Relaxed structures from a DFT study of Na on Hf's site in HfS2 (P-3m1)

They can include metastable forms and reference structures, such as a clean host or a free molecule. Learned potentials proposed many of the starting structures, and made any amorphous part.

A periodic cell (Hf17NaS36, charge -3), relaxed in r2SCAN+rVV10:
54
Lattice="10.8913 0 0 5.4457 9.4321 0 0 0 11.7602" pbc="T T T"
Na 0.008 0.002 0
Hf 7.352 0.003 0.001
Hf 9.122 3.07 -0.001
Hf 3.682 6.364 0.006
Hf 7.223 6.362 0
Hf 10.899 6.29 0.053
S 3.646 2.104 1.446
S 5.45 5.222 1.449
S 9.072 5.235 1.407
S 12.72 5.232 1.409
S 10.894 8.398 1.409
S 7.256 2.104 1.452
S 10.895 2.256 1.492
S 7.403 8.309 1.491
S 14.399 8.316 1.494
S 1.816 1.048 4.45
S 5.447 1.049 4.449
S 9.077 1.049 4.45
S 3.63 4.193 4.45
S 7.263 4.192 4.45
S 5.447 7.339 4.448
S 10.893 4.193 4.455
S 9.077 7.337 4.453
S 12.707 7.337 4.452
Hf 0 0 5.88
Hf 3.63 0.002 5.88
Hf 7.263 0.001 5.88
Hf 1.816 3.142 5.882
Hf 5.446 3.144 5.885
Hf 9.076 3.143 5.883
Hf 3.634 6.289 5.878
Hf 7.26 6.288 5.878
Hf 10.893 6.289 5.875
S 3.633 2.097 7.31
S 7.259 2.096 7.31
S 10.892 2.094 7.312
S 5.446 5.238 7.308
S 9.074 5.239 7.31
S 12.71 5.239 7.309
S 7.262 8.383 7.309
S 10.892 8.385 7.31
S 14.522 8.383 7.31
S 5.452 1.034 10.346
S 1.948 1.12 10.262
S 8.947 1.124 10.267
S 10.893 4.206 10.311
S 5.448 7.177 10.267
S 9.091 7.33 10.313
S 12.7 7.333 10.317
S 3.629 4.199 10.354
S 7.273 4.196 10.351
Hf 5.453 3.136 11.709
Hf 3.55 0.003 11.757
Hf 1.776 3.068 11.755

A periodic cell (Hf17NaS36, charge -1), relaxed in r2SCAN+rVV10:
54
Lattice="10.8913 0 0 5.4457 9.4321 0 0 0 11.7602" pbc="T T T"
Hf 7.193 6.357 0.033
Hf 5.466 3.218 0.091
Hf 9.063 3.159 0.103
Hf 10.914 6.202 0.086
Hf 3.668 6.335 0.055
Hf 8.912 9.29 0.241
Hf 12.774 9.29 0.472
S 10.834 1.745 0.936
S 12.715 5.081 1.436
S 3.68 2.059 1.473
S 5.478 5.234 1.532
S 9.083 5.179 1.505
S 7.233 8.329 1.52
S 7.253 2.128 1.6
S 10.83 8.298 1.583
S 14.555 8.258 1.594
S 1.819 1.076 4.445
S 9.082 1.074 4.441
S 5.443 1.065 4.453
S 3.616 4.232 4.454
S 7.273 4.237 4.452
S 10.908 4.217 4.466
S 5.45 7.338 4.472
S 9.073 7.348 4.487
S 12.708 7.337 4.485
Hf 10.898 0.017 5.837
Hf 3.633 0.024 5.889
Hf 7.26 0.019 5.871
Hf 1.834 3.169 5.893
Hf 5.445 3.183 5.856
Hf 9.079 3.18 5.864
Hf 7.258 6.304 5.923
Hf 10.886 6.308 5.921
Hf 14.527 6.305 5.919
S 3.651 2.128 7.295
S 7.261 2.134 7.261
S 10.884 2.101 7.327
S 5.446 5.246 7.333
S 9.076 5.247 7.343
S 12.71 5.251 7.345
S 7.247 8.419 7.33
S 10.895 8.418 7.331
S 14.531 8.422 7.327
Na 10.851 0.312 9.905
S 2.47 1.126 10.174
S 6.062 1.161 10.239
S 8.168 1.181 10.256
S 10.86 4.178 10.333
S 5.425 7.124 10.299
S 3.693 4.183 10.395
S 7.274 4.243 10.411
S 9.125 7.332 10.429
S 12.693 7.358 10.497
Hf 1.814 3.006 11.708

A periodic cell (Hf17NaS36, charge +1), relaxed in r2SCAN+rVV10 with forces of up to 0.14 eV/Å left:
54
Lattice="10.8913 0 0 5.4457 9.4321 0 0 0 11.7602" pbc="T T T"
Hf 3.768 6.317 0.048
Hf 8.908 3.073 0.094
Hf 10.973 6.183 0.195
Hf 7.296 6.38 0.218
Hf 5.52 3.225 0.256
Hf 9.04 9.288 0.255
Hf 12.853 9.366 0.273
S 10.038 0.616 0.396
S 3.677 2.086 1.527
S 12.833 5.101 1.471
S 9.133 5.05 1.558
S 5.468 5.288 1.633
S 10.987 8.289 1.582
S 7.401 8.353 1.634
S 7.206 2.077 1.663
S 14.721 8.533 1.657
S 1.841 1.136 4.444
S 5.429 1.111 4.443
S 9.089 1.132 4.409
S 3.617 4.277 4.461
S 7.267 4.29 4.452
S 10.924 4.266 4.466
S 5.454 7.369 4.473
S 9.087 7.391 4.505
S 12.737 7.383 4.466
Hf 7.261 0.072 5.837
Hf 10.909 0.069 5.783
Hf 9.084 3.233 5.847
Hf 3.646 0.068 5.909
Hf 5.437 3.225 5.855
Hf 12.731 3.221 5.911
Hf 7.269 6.346 5.934
Hf 14.533 6.34 5.934
Hf 10.906 6.353 5.922
S 7.261 2.184 7.223
S 10.88 2.146 7.309
S 3.647 2.17 7.322
S 5.453 5.288 7.348
S 9.093 5.286 7.346
S 7.241 8.473 7.324
S 10.925 8.468 7.329
S 14.535 8.482 7.308
S 12.719 5.299 7.368
Na 10.761 0.159 9.365
S 7.782 1.251 10.067
S 2.267 1.059 10.338
S 5.693 1.227 10.266
S 3.804 4.227 10.357
S 5.544 7.132 10.431
S 7.264 4.263 10.516
S 9.197 7.261 10.508
S 12.759 7.307 10.509
S 10.877 3.869 10.558
Hf 2.125 3.106 11.616

A periodic cell (Hf17NaS36, charge -2, atomic moments summing to 0.7 μB), relaxed in r2SCAN+rVV10:
54
Lattice="10.8913 0 0 5.4457 9.4321 0 0 0 11.7602" pbc="T T T"
Na 0.008 0.001 0
Hf 3.579 0.005 0.01
Hf 1.795 3.097 0.013
Hf 9.122 3.078 0.006
Hf 10.878 6.278 0.015
S 9.078 5.241 1.41
S 12.702 5.244 1.425
S 10.893 8.374 1.421
S 3.654 2.109 1.456
S 7.26 2.09 1.453
S 10.908 2.257 1.49
S 5.44 5.239 1.453
S 7.41 8.31 1.488
S 14.374 8.293 1.484
S 1.813 1.049 4.447
S 9.08 1.048 4.446
S 3.626 4.196 4.448
S 7.268 4.194 4.448
S 5.445 7.341 4.446
S 5.448 1.044 4.451
S 10.893 4.195 4.454
S 9.08 7.334 4.455
S 12.706 7.335 4.454
Hf 0 0.001 5.88
Hf 3.626 0.002 5.88
Hf 7.268 -0.001 5.88
Hf 1.814 3.142 5.881
Hf 5.446 3.146 5.877
Hf 9.08 3.14 5.881
Hf 3.634 6.291 5.88
Hf 7.258 6.291 5.879
Hf 10.895 6.287 5.884
S 3.634 2.099 7.306
S 7.259 2.098 7.306
S 10.893 2.093 7.314
S 5.445 5.237 7.307
S 9.071 5.237 7.311
S 12.713 5.237 7.313
S 7.258 8.385 7.313
S 10.892 8.389 7.31
S 14.526 8.384 7.314
S 1.975 1.141 10.274
S 5.453 1.058 10.339
S 8.938 1.122 10.274
S 3.641 4.19 10.333
S 10.907 4.194 10.306
S 5.44 7.175 10.271
S 9.084 7.344 10.304
S 12.69 7.322 10.305
S 7.267 4.191 10.352
Hf 5.464 3.155 11.743
Hf 3.661 6.336 11.746
Hf 12.768 9.426 11.75
Hf 7.228 6.356 11.754

A periodic cell (Hf17NaS36, atomic moments summing to 0.7 μB), relaxed in r2SCAN+rVV10 with forces of up to 0.11 eV/Å left:
54
Lattice="10.8913 0 0 5.4457 9.4321 0 0 0 11.7602" pbc="T T T"
Hf 5.478 3.199 0.122
Hf 9.07 3.153 0.091
Hf 10.898 6.217 0.077
Hf 7.222 6.311 0.082
Hf 14.506 6.305 0.149
Hf 8.906 9.305 0.231
Hf 12.781 9.293 0.48
S 10.854 1.724 0.892
S 3.674 2.066 1.468
S 12.684 5.079 1.47
S 9.089 5.175 1.517
S 7.183 8.348 1.49
S 7.281 2.134 1.608
S 5.482 5.213 1.56
S 10.809 8.32 1.571
S 14.579 8.257 1.608
S 1.83 1.08 4.428
S 5.444 1.069 4.447
S 9.076 1.074 4.424
S 3.627 4.232 4.448
S 7.264 4.239 4.448
S 10.907 4.219 4.455
S 5.45 7.329 4.457
S 12.714 7.341 4.477
S 9.07 7.351 4.476
Hf 0.009 0.016 5.795
Hf 9.074 3.183 5.848
Hf 3.64 0.024 5.881
Hf 7.255 0.023 5.866
Hf 1.837 3.176 5.874
Hf 5.447 3.181 5.861
Hf 7.26 6.306 5.918
Hf 10.887 6.308 5.912
Hf 14.527 6.303 5.915
S 3.646 2.127 7.289
S 7.268 2.135 7.26
S 10.887 2.103 7.299
S 9.077 5.248 7.333
S 5.45 5.25 7.337
S 12.71 5.253 7.338
S 7.244 8.426 7.319
S 10.897 8.415 7.326
S 14.539 8.428 7.315
Na 10.864 0.269 9.577
S 2.462 1.183 10.164
S 6.096 1.168 10.246
S 8.198 1.175 10.271
S 10.868 4.195 10.33
S 3.722 4.191 10.383
S 7.275 4.248 10.414
S 5.398 7.116 10.375
S 9.104 7.342 10.433
S 12.708 7.354 10.521
Hf 1.797 3.043 11.714

A periodic cell (Hf17NaS36, atomic moments summing to 0.7 μB), relaxed in r2SCAN+rVV10 with forces of up to 0.11 eV/Å left:
54
Lattice="10.8913 0 0 5.4457 9.4321 0 0 0 11.7602" pbc="T T T"
Hf 5.477 3.199 0.137
Hf 9.059 3.157 0.078
Hf 10.894 6.218 0.078
Hf 7.221 6.316 0.08
Hf 14.504 6.309 0.16
Hf 8.92 9.308 0.226
Hf 12.775 9.295 0.484
S 10.848 1.692 0.814
S 3.668 2.068 1.473
S 12.681 5.074 1.471
S 9.085 5.172 1.515
S 7.181 8.362 1.472
S 7.285 2.137 1.613
S 5.486 5.219 1.567
S 10.808 8.318 1.579
S 14.576 8.261 1.613
S 1.824 1.073 4.442
S 9.081 1.07 4.439
S 5.444 1.062 4.451
S 3.625 4.229 4.454
S 7.269 4.236 4.453
S 10.904 4.215 4.461
S 5.451 7.332 4.47
S 9.07 7.348 4.478
S 12.711 7.339 4.483
Hf 0.008 0.013 5.83
Hf 3.639 0.019 5.887
Hf 7.256 0.02 5.875
Hf 1.832 3.17 5.883
Hf 5.449 3.178 5.86
Hf 9.076 3.178 5.861
Hf 7.264 6.304 5.922
Hf 10.885 6.306 5.918
Hf 14.526 6.301 5.92
S 3.649 2.125 7.291
S 7.265 2.133 7.267
S 10.887 2.103 7.319
S 5.452 5.246 7.338
S 9.077 5.246 7.342
S 12.707 5.251 7.344
S 7.251 8.418 7.332
S 10.896 8.412 7.333
S 14.533 8.421 7.329
Na 10.86 0.291 9.747
S 2.494 1.192 10.154
S 6.073 1.169 10.254
S 8.175 1.176 10.27
S 10.868 4.205 10.328
S 3.728 4.193 10.384
S 7.266 4.247 10.413
S 5.393 7.093 10.366
S 9.107 7.341 10.43
S 12.707 7.357 10.528
Hf 1.807 3.05 11.701

A periodic cell (Hf17NaS36, charge -1), relaxed in r2SCAN+rVV10 with forces of up to 0.15 eV/Å left:
54
Lattice="10.8913 0 0 5.4457 9.4321 0 0 0 11.7602" pbc="T T T"
Hf 5.355 3.106 0.03
Hf 14.505 6.318 0.046
Hf 7.148 6.384 0.006
Hf 8.84 3.454 0.099
Hf 12.702 9.379 0.265
S 10.516 1.767 0.816
S 12.631 5.099 1.349
S 3.458 2.096 1.376
S 7.368 8.332 1.424
S 7.159 2.183 1.54
S 5.417 5.213 1.466
S 9.08 5.369 1.52
S 14.487 8.259 1.5
S 10.839 8.382 1.486
S 1.79 1.027 4.423
S 5.433 1.024 4.423
S 9.057 1.03 4.42
S 3.613 4.169 4.424
S 7.252 4.168 4.426
S 10.869 4.162 4.429
S 5.426 7.315 4.423
S 9.06 7.314 4.438
S 12.687 7.312 4.434
Hf 5.436 3.12 5.849
Hf 1.805 3.122 5.863
Hf 9.052 3.118 5.867
Hf 3.617 6.265 5.855
Hf 7.236 6.261 5.853
Hf 10.873 6.265 5.867
Hf 9.059 9.413 5.858
Hf 12.688 9.409 5.856
Hf 16.312 9.408 5.852
S 3.626 2.078 7.277
S 7.242 2.067 7.303
S 10.873 2.071 7.293
S 5.425 5.205 7.273
S 9.054 5.215 7.291
S 12.692 5.217 7.295
S 7.24 8.359 7.281
S 10.875 8.365 7.293
S 14.501 8.363 7.299
S 2.068 1.11 10.092
S 5.386 6.86 10.162
S 7.163 4.144 10.311
S 3.605 4.167 10.273
S 10.765 4.286 10.29
S 9.047 7.305 10.294
S 5.585 1.016 10.408
S 12.712 7.439 10.376
S 9.342 1.272 10.833
Na 5.702 9.069 11.251
Hf 12.68 3.104 11.494
Hf 10.893 6.31 11.742
Hf 8.999 9.421 11.682

A periodic cell (Hf17NaS36, charge -1), relaxed in r2SCAN+rVV10 with forces of up to 0.15 eV/Å left:
54
Lattice="10.8913 0 0 5.4457 9.4321 0 0 0 11.7602" pbc="T T T"
Hf 5.512 3.121 0.027
Hf 3.702 6.406 0.014
Hf 7.255 6.333 0.056
Hf 9.046 9.426 0.283
S 11.274 1.87 0.866
S 7.412 2.122 1.381
S 9.139 5.106 1.353
S 3.703 2.23 1.508
S 5.46 5.235 1.463
S 12.677 5.346 1.493
S 14.289 8.283 1.526
S 10.907 8.401 1.498
S 7.346 8.249 1.567
S 1.815 1.048 4.445
S 5.447 1.046 4.447
S 9.083 1.051 4.44
S 3.626 4.192 4.45
S 7.265 4.192 4.448
S 10.892 4.185 4.444
S 5.447 7.338 4.448
S 9.081 7.33 4.457
S 12.705 7.333 4.459
Hf 1.816 3.143 5.881
Hf 5.444 3.145 5.875
Hf 9.072 3.141 5.885
Hf 3.635 6.29 5.878
Hf 7.257 6.29 5.88
Hf 10.895 6.285 5.885
Hf 5.444 9.429 5.878
Hf 9.078 9.428 5.877
Hf 12.712 9.43 5.88
S 3.628 2.09 7.319
S 7.255 2.095 7.304
S 10.894 2.092 7.315
S 5.445 5.233 7.3
S 9.074 5.238 7.313
S 12.713 5.235 7.31
S 7.261 8.389 7.319
S 10.894 8.386 7.312
S 14.525 8.382 7.31
S 8.905 1.056 10.181
S 5.483 7.013 10.226
S 3.76 4.201 10.267
S 7.275 4.198 10.272
S 10.973 4.329 10.26
S 12.709 7.33 10.305
S 5.313 1.028 10.41
S 9.047 7.476 10.387
S 1.472 1.265 10.85
Hf 9.077 3.109 11.489
Hf 7.312 0.003 11.707
Hf 12.904 3.504 11.739
Hf 10.845 6.348 11.749
Na 5.244 9.049 11.713

A periodic cell (Hf17NaS36, atomic moments summing to 0.7 μB), relaxed in r2SCAN+rVV10 with forces of up to 0.15 eV/Å left:
54
Lattice="10.8913 0 0 5.4457 9.4321 0 0 0 11.7602" pbc="T T T"
Hf 3.721 6.305 0.117
Hf 5.516 3.202 0.158
Hf 10.95 6.2 0.182
Hf 7.258 6.361 0.178
Hf 9.03 9.294 0.245
S 10.157 0.973 0.344
Hf 12.937 9.367 0.401
S 3.648 2.094 1.477
S 12.756 5.038 1.476
S 9.126 5.064 1.52
S 7.195 2.139 1.634
S 5.484 5.226 1.606
S 7.367 8.346 1.59
S 10.968 8.327 1.588
S 14.58 8.23 1.765
S 5.448 1.1 4.45
S 9.095 1.115 4.424
S 1.851 1.122 4.454
S 3.632 4.275 4.476
S 7.282 4.286 4.465
S 10.931 4.267 4.485
S 5.472 7.362 4.49
S 9.098 7.386 4.505
S 12.732 7.374 4.494
Hf 10.919 0.058 5.801
Hf 3.663 0.056 5.91
Hf 7.266 0.063 5.859
Hf 5.457 3.212 5.864
Hf 9.092 3.22 5.859
Hf 12.742 3.211 5.917
Hf 7.289 6.345 5.944
Hf 14.543 6.344 5.945
Hf 10.905 6.356 5.943
S 7.276 2.174 7.248
S 10.893 2.137 7.321
S 3.663 2.158 7.321
S 5.467 5.281 7.348
S 7.258 8.47 7.337
S 14.546 8.48 7.327
S 9.102 5.275 7.361
S 12.725 5.293 7.372
S 10.929 8.466 7.351
Na 10.759 0.195 9.459
S 7.849 1.203 10.137
S 5.738 1.18 10.242
S 2.302 1.052 10.271
S 3.739 4.217 10.343
S 10.887 4.054 10.444
S 7.229 4.277 10.426
S 5.476 7.151 10.452
S 9.167 7.28 10.491
S 12.758 7.34 10.551
Hf 2.045 3.083 11.565
Hf 8.95 3.085 11.75

A periodic cell (Hf35NaS72, charge -3), relaxed in r2SCAN+rVV10:
108
Lattice="10.8913 -6.2881 -5.8801 0 12.5762 -5.8801 10.8913 6.2881 5.8801" pbc="T T T"
S 10.894 -2.068 -7.327
S 9.079 1.054 -7.319
S 12.71 1.055 -7.32
S 7.261 4.191 -7.314
S 10.894 4.186 -7.314
S 14.528 4.191 -7.313
S 5.454 7.333 -7.318
S 9.074 7.34 -7.314
S 12.714 7.34 -7.314
S 16.336 7.332 -7.316
S 3.657 10.466 -7.324
S 7.27 10.477 -7.319
S 10.894 10.483 -7.314
S 14.518 10.478 -7.318
S 18.132 10.466 -7.323
Hf 9.123 -3.219 -5.882
Hf 7.277 -0.022 -5.881
Hf 10.895 -0.021 -5.869
Hf 5.448 3.144 -5.881
Hf 9.071 3.13 -5.885
Hf 12.717 3.13 -5.885
Hf 3.621 6.31 -5.88
Hf 7.249 6.289 -5.884
Hf 10.894 6.288 -5.898
Hf 14.539 6.289 -5.884
Hf 5.431 9.443 -5.868
Hf 9.071 9.446 -5.884
Hf 12.717 9.446 -5.884
Hf 16.357 9.444 -5.867
Hf 1.774 9.507 -5.879
S 9.066 -1.008 -4.452
S 12.723 -1.008 -4.451
S 10.894 2.114 -4.451
S 9.08 5.24 -4.461
S 12.707 5.24 -4.461
S 3.661 8.352 -4.45
S 10.894 8.383 -4.461
S 18.128 8.353 -4.451
S 5.49 11.521 -4.45
S 16.299 11.522 -4.45
S 10.894 -4.004 -4.402
S 7.258 2.108 -4.449
S 14.53 2.108 -4.448
S 5.457 5.23 -4.448
S 16.332 5.23 -4.448
S 7.28 8.376 -4.449
S 14.509 8.376 -4.449
S 1.981 11.435 -4.402
S 19.811 11.436 -4.403
S 9.092 11.527 -4.447
S 12.696 11.527 -4.447
S 1.981 1.142 -1.479
S 19.81 1.141 -1.478
S 10.895 16.581 -1.479
S 9.092 1.049 -1.433
S 12.696 1.049 -1.433
S 5.491 1.055 -1.43
S 16.298 1.056 -1.43
S 3.66 4.225 -1.43
S 7.28 4.202 -1.431
S 10.895 4.194 -1.42
S 14.509 4.201 -1.432
S 18.128 4.224 -1.431
S 5.457 7.346 -1.433
S 9.081 7.337 -1.42
S 12.708 7.335 -1.42
S 16.331 7.346 -1.433
S 7.258 10.468 -1.433
S 10.894 10.462 -1.43
S 14.529 10.468 -1.433
S 9.065 13.585 -1.43
S 12.722 13.584 -1.428
Na 0.009 0.001 0
Hf 3.547 0.001 0
Hf 7.239 -0.002 -0.001
Hf 10.894 0 0
Hf 14.55 0 0
Hf 18.243 0.001 0
Hf 1.774 3.069 -0.001
Hf 5.431 3.134 -0.013
Hf 9.072 3.132 0.003
Hf 12.717 3.131 0.003
Hf 16.357 3.134 -0.013
Hf 3.619 6.267 -0.001
Hf 7.249 6.288 0.004
Hf 10.894 6.289 0.017
Hf 14.539 6.287 0.004
Hf 5.449 9.432 0
Hf 9.071 9.447 0.004
Hf 12.717 9.446 0.004
Hf 7.278 12.598 0.001
Hf 10.892 12.597 -0.011
Hf 9.125 15.796 0.001
S 3.657 2.111 1.443
S 7.27 2.097 1.435
S 10.894 2.093 1.433
S 14.519 2.098 1.437
S 18.132 2.111 1.444
S 5.453 5.245 1.436
S 9.074 5.237 1.433
S 12.714 5.237 1.433
S 16.335 5.245 1.436
S 7.261 8.386 1.434
S 10.893 8.39 1.433
S 14.527 8.385 1.433
S 9.078 11.521 1.44
S 12.711 11.522 1.437
S 10.895 14.643 1.446

A periodic cell (Hf35NaS72, charge -1), relaxed in r2SCAN+rVV10:
108
Lattice="10.8913 -6.2881 -5.8801 0 12.5762 -5.8801 10.8913 6.2881 5.8801" pbc="T T T"
S 10.821 -2.121 -7.296
S 12.726 1.027 -7.302
S 9.1 1.059 -7.277
S 7.282 4.185 -7.285
S 10.92 4.166 -7.303
S 14.526 4.175 -7.322
S 5.468 7.326 -7.273
S 9.09 7.315 -7.297
S 12.736 7.293 -7.333
S 16.357 7.337 -7.285
S 3.662 10.447 -7.303
S 10.911 10.446 -7.324
S 7.27 10.467 -7.287
S 14.569 10.506 -7.25
S 18.153 10.531 -7.144
Hf 10.944 -0.027 -5.867
Hf 9.103 3.142 -5.855
Hf 12.74 3.116 -5.861
Hf 10.898 6.243 -5.887
Hf 14.562 6.243 -5.863
Hf 12.71 9.329 -5.928
Hf 9.073 9.416 -5.883
Hf 7.293 0.052 -5.823
Hf 5.468 3.16 -5.848
Hf 3.622 6.319 -5.844
Hf 7.267 6.28 -5.848
Hf 5.429 9.437 -5.834
Hf 16.39 9.373 -5.808
Hf 1.796 9.518 -5.827
Hf 20.052 9.478 -5.822
Hf 3.535 12.54 -5.841
Hf 7.209 12.559 -5.85
Hf 9.104 -3.1 -5.697
Hf 14.367 12.412 -5.676
Hf 18.236 12.441 -5.412
S 10.839 -4.277 -4.578
S 14.563 2.076 -4.45
S 10.923 8.365 -4.46
S 12.724 -1.081 -4.449
S 9.096 -0.989 -4.373
S 7.291 2.144 -4.397
S 10.92 2.078 -4.432
S 5.467 5.228 -4.416
S 9.114 5.243 -4.423
S 12.726 5.22 -4.441
S 16.353 5.191 -4.447
S 14.506 8.337 -4.435
S 18.154 8.318 -4.388
S 3.669 8.351 -4.407
S 7.295 8.374 -4.427
S 12.641 11.449 -4.379
S 1.915 11.472 -4.429
S 5.489 11.515 -4.408
S 9.123 11.513 -4.444
S 20.054 11.441 -4.339
S 16.25 11.473 -4.309
S 2.065 1.134 -1.532
S 17.032 1.221 -1.527
S 19.124 1.234 -1.466
S 10.934 4.127 -1.471
S 5.44 7.315 -1.457
S 9.091 7.312 -1.504
S 12.755 7.331 -1.473
S 7.266 10.482 -1.457
S 10.895 16.486 -1.471
S 5.506 1.036 -1.415
S 9.092 1.026 -1.449
S 12.809 0.967 -1.398
S 3.66 4.193 -1.43
S 7.292 4.155 -1.444
S 14.6 4.159 -1.409
S 18.172 4.307 -1.352
S 16.369 7.353 -1.413
S 10.937 10.452 -1.45
S 14.556 10.47 -1.407
S 9.078 13.583 -1.405
S 12.745 13.573 -1.412
Hf 7.247 6.267 -0.073
Hf 10.916 6.261 -0.138
Hf 9.087 9.436 -0.078
Hf 10.832 -0.021 -0.042
Hf 1.744 3.009 -0.03
Hf 5.419 3.107 -0.007
Hf 9.084 3.106 -0.008
Hf 12.757 3.107 -0.022
Hf 3.631 6.215 0.017
Hf 14.549 6.316 -0.02
Hf 5.457 9.412 -0.038
Hf 12.743 9.447 -0.001
Hf 7.311 12.58 0.031
Hf 10.919 12.593 -0.01
Hf 16.429 3.249 0.096
S 7.294 8.367 1.345
S 14.603 2.042 1.381
S 3.633 2.097 1.446
S 7.292 2.097 1.443
S 10.933 2.068 1.397
S 5.495 5.231 1.428
S 9.111 5.238 1.373
S 12.711 5.224 1.381
S 10.895 8.33 1.375
S 14.533 8.363 1.437
S 9.104 11.467 1.421
S 16.346 5.296 1.49
S 12.715 11.487 1.453
S 10.922 14.606 1.483
S 18.132 2.156 1.61
Na 10.656 6.384 3.507

A periodic cell (Hf35NaS72, charge +1), relaxed in r2SCAN+rVV10 with forces of up to 0.11 eV/Å left:
108
Lattice="10.8913 -6.2881 -5.8801 0 12.5762 -5.8801 10.8913 6.2881 5.8801" pbc="T T T"
S 7.336 4.144 -7.25
S 10.936 4.122 -7.257
S 14.532 4.157 -7.298
S 9.148 7.295 -7.252
S 12.772 7.28 -7.287
S 10.97 10.42 -7.284
S 9.111 0.944 -7.207
S 12.707 0.936 -7.242
S 5.512 7.309 -7.229
S 16.41 7.325 -7.225
S 3.708 10.428 -7.229
S 7.324 10.435 -7.232
S 14.629 10.457 -7.23
S 10.808 -2.444 -7.077
S 18.228 10.512 -7.119
Hf 12.776 9.341 -5.864
Hf 10.92 12.522 -5.883
Hf 10.929 -0.135 -5.801
Hf 14.581 -0.021 -5.794
Hf 9.139 3.083 -5.811
Hf 12.749 3.08 -5.846
Hf 5.491 3.153 -5.819
Hf 10.953 6.231 -5.827
Hf 14.583 6.241 -5.835
Hf 3.679 6.303 -5.805
Hf 7.316 6.258 -5.813
Hf 18.217 6.27 -5.763
Hf 5.487 9.407 -5.77
Hf 9.142 9.389 -5.817
Hf 3.616 12.505 -5.767
Hf 7.291 12.515 -5.814
Hf 7.292 0.038 -5.707
Hf 16.438 9.372 -5.75
Hf 1.859 9.493 -5.745
Hf 14.514 12.452 -5.742
Hf 18.279 12.497 -5.527
S 9.073 -1.21 -4.354
S 12.772 -1.195 -4.45
S 10.95 1.972 -4.399
S 14.588 2.067 -4.424
S 5.522 5.203 -4.379
S 9.154 5.185 -4.395
S 12.767 5.168 -4.407
S 16.375 5.165 -4.409
S 7.354 8.339 -4.378
S 10.981 8.337 -4.403
S 14.567 8.322 -4.384
S 1.977 11.457 -4.354
S 5.561 11.495 -4.354
S 9.19 11.494 -4.401
S 12.764 11.464 -4.392
S 7.312 2.111 -4.335
S 3.716 8.321 -4.346
S 18.247 8.352 -4.342
S 16.345 11.492 -4.3
S 20.172 11.651 -4.228
S 18.596 1.22 -1.653
S 16.512 1.248 -1.492
S 3.811 4.194 -1.455
S 9.117 7.315 -1.49
S 5.569 1.007 -1.352
S 9.152 0.997 -1.406
S 12.845 0.992 -1.377
S 2.077 1.067 -1.439
S 7.332 4.132 -1.419
S 10.942 4.122 -1.444
S 5.45 7.285 -1.438
S 12.778 7.337 -1.438
S 7.298 10.51 -1.435
S 10.97 10.475 -1.42
S 14.592 10.454 -1.377
S 9.123 13.558 -1.363
S 10.964 16.519 -1.395
S 14.555 4.202 -1.347
S 18.061 4.259 -1.284
S 16.406 7.307 -1.336
S 12.783 13.568 -1.346
Hf 2.119 3.095 -0.185
Hf 7.292 6.262 -0.056
Hf 10.931 6.269 -0.112
Hf 5.486 9.421 -0.053
Hf 9.117 9.439 -0.064
Hf 9.147 3.079 0.02
Hf 12.732 3.113 0.035
Hf 12.769 9.439 0.026
Hf 9.23 15.645 -0.012
Hf 5.601 3.058 0.07
Hf 19.696 3.06 0.082
Hf 14.535 6.335 0.06
Hf 10.983 12.556 0.065
Hf 16.25 3.263 0.228
S 20.902 0.624 0.415
S 7.307 8.372 1.328
S 9.13 5.232 1.399
S 12.692 5.236 1.441
S 10.906 8.335 1.402
S 10.946 2.046 1.455
S 14.52 2.037 1.503
S 3.675 2.117 1.471
S 7.365 2.061 1.515
S 5.544 5.222 1.456
S 14.549 8.39 1.491
S 9.139 11.447 1.476
S 12.757 11.476 1.506
S 10.928 14.622 1.533
S 18.022 2.115 1.649
S 16.309 5.312 1.593
Na 10.658 6.391 3.471

A periodic cell (Hf17NaS36, charge +1), relaxed in HSE06 with forces of up to 0.15 eV/Å left:
54
Lattice="10.8913 0 0 5.4457 9.4321 0 0 0 11.7602" pbc="T T T"
Hf 3.763 6.319 0.044
Hf 8.901 3.074 0.099
Hf 5.518 3.227 0.246
Hf 10.968 6.179 0.197
Hf 7.288 6.369 0.215
Hf 9.038 9.282 0.26
Hf 12.838 9.375 0.277
S 10.031 0.617 0.395
S 3.679 2.079 1.523
S 12.835 5.091 1.462
S 9.128 5.047 1.557
S 5.458 5.288 1.628
S 7.395 8.344 1.63
S 10.983 8.288 1.585
S 7.199 2.08 1.666
S 14.71 8.549 1.652
S 1.847 1.142 4.447
S 5.432 1.111 4.443
S 9.088 1.132 4.412
S 3.618 4.279 4.467
S 7.271 4.292 4.451
S 10.925 4.264 4.469
S 5.452 7.364 4.474
S 9.092 7.393 4.509
S 12.733 7.38 4.473
Hf 7.261 0.071 5.837
Hf 10.913 0.068 5.778
Hf 9.084 3.232 5.848
Hf 3.649 0.071 5.908
Hf 5.444 3.224 5.852
Hf 12.73 3.225 5.916
Hf 7.273 6.346 5.934
Hf 10.908 6.349 5.927
Hf 14.529 6.343 5.941
S 7.265 2.18 7.231
S 10.881 2.14 7.308
S 3.652 2.174 7.322
S 5.454 5.288 7.343
S 9.094 5.285 7.345
S 7.244 8.474 7.319
S 10.925 8.467 7.325
S 14.539 8.488 7.305
S 12.719 5.3 7.373
Na 10.777 0.151 9.365
S 7.784 1.261 10.067
S 2.274 1.059 10.336
S 5.708 1.242 10.262
S 3.814 4.234 10.348
S 5.54 7.124 10.431
S 7.263 4.258 10.509
S 9.188 7.259 10.515
S 12.751 7.316 10.519
S 10.879 3.863 10.574
Hf 2.139 3.105 11.606
